Computed values

Calculations on Zr<sub>2</sub>HfSiO<sub>8</sub> (P-42m) (same cell size and shape as HfZr<sub>2</sub>TiO<sub>8</sub>) with RS-DDH yield a calculated smallest direct gap of 5.863 eV.

With DFT (PBEsol), we obtain for calcium metaniobate (C2/m) a calculated smallest direct gap of 3.673 eV.

With DD-r2SCANH, we obtain for cubic aluminium phosphide (uniaxial strain ε = +1% along [110]) a calculated smallest direct gap of 4.463 eV. As measured, unstrained AlP (cubic, F-43m) has a smallest direct gap of 3.6 eV (4.2 K, at Γ point).

With HSE06 hybrid DFT, we obtain for Al<sub>5</sub>GaP<sub>6</sub> (Pmm2) (same cell size and shape as GaAl<sub>5</sub>As<sub>6</sub>) a calculated smallest direct gap of 2.477 eV.

With HISS, we obtain for ordered Sn<sub>0.5</sub>Ge<sub>0.5</sub> (P-6m2) a calculated smallest direct gap of 0.270 eV.

With r2SCAN+rVV10, we obtain for Hg2CdSeTe2 (Cm) (on the lattice of Hg2ZnSeTe2) (remark: doubtful: the gap is so narrow that the bands may be crossed or inverted) a calculated smallest direct gap of 0.044 eV.

With HISS, we obtain for Mg4TaNbN6 (C2) a calculated smallest direct gap of 2.969 eV.

Calculations on Sn<sub>3</sub>Ge<sub>2</sub>SiN<sub>8</sub> (R3m) (under 6 GPa) with HSE12 yield a calculated smallest direct gap of 2.527 eV.

Calculations on ZnHg<sub>2</sub>Cd<sub>2</sub>Se<sub>5</sub> (Cm) ((001) in-plane biaxial strain of +1.5%, no out-of-plane cell relaxation) with HSE06 hybrid DFT yield a calculated smallest direct gap of 0.782 eV, an energy relative to the unstrained cell of 4.386 meV/atom and a mean in-plane stress, positive in tension of 1.627 GPa.

With r2SCAN+D3(BJ)-ATM, we obtain for CdCa<sub>2</sub>TeO<sub>6</sub> (R3) a calculated smallest direct gap of 2.924 eV. Experimentally, CdCa2TeO6 (P21/c) has a band gap of 3.9 eV (powder, diffuse reflectance).

With HSE06 hybrid DFT, we obtain for Al<sub>3</sub>Ga<sub>2</sub>P<sub>3</sub>As<sub>2</sub> (Imm2) a calculated smallest direct gap of 2.252 eV.

With HSE06 hybrid DFT, we obtain for TcBa<sub>2</sub>H<sub>7</sub> (Cm) a calculated smallest direct gap of 2.847 eV.

Calculations on ordered Cd<sub>0.25</sub>Zn<sub>0.75</sub>O (P-4m2) with B3LYP yield a calculated smallest direct gap of 2.179 eV. Measurements on Cd0.25Zn0.75O (alloy, P63mc) find a band gap of 2.46 eV (film, near-band-edge luminescence).

With rMS-RPBEl, we obtain for SrMg5As4 (P-3m1) a calculated smallest direct gap of 1.449 eV.

With M06-SX, we obtain for In2GaAlAs4 (P3m1) (on the lattice of In2GaAlP4) a calculated smallest direct gap of 1.284 eV.

With revM11, we obtain for NaBaN (I4mm) a calculated smallest direct gap of 6.072 eV.

With evGW0@r2SCAN, we obtain for Ga2Se3 (I41md) (+1.2% biaxial strain in the (001) plane) a calculated smallest direct gap of 3.328 eV. Experimentally, unstrained Ga2Se3 (α, sphalerite, F-43m) has a smallest direct gap of 2.1 eV.

With r2SCAN+D4, we obtain for Hg<sub>4</sub>Mg<sub>2</sub>Se<sub>5</sub>S (Cm) ((100) plane strained biaxially by +0.75%) a calculated smallest direct gap of 0.683 eV.

Calculations on magnesium boron nitride (P4/mmm) ((001) plane strained biaxially by +1%) with revPBE0 yield a calculated smallest direct gap of 2.160 eV.

With DFT (PBEsol), we obtain for K2RhO2F (P-3m1) a calculated smallest direct gap of 1.691 eV.

With MS1, we obtain for zinc-blende magnesium selenide (F-43m) ((110) plane strained biaxially by -1.5%) a calculated smallest direct gap of 3.496 eV. In experiments on unstrained MgSe (zinc blende, F-43m), the band gap is 4.05 eV (300 K).

With MS2, we obtain for InMgTlI<sub>2</sub>Br<sub>4</sub> (C2) a calculated smallest direct gap of 2.518 eV.

With DFT (PBEsol), we obtain for SnClBr3 (Cc) (on the lattice of PtClBr3) a calculated smallest direct gap of 1.288 eV.

Calculations on RbPbTlBr6 (P312) with DD-r2SCANH yield a calculated smallest direct gap of 3.579 eV.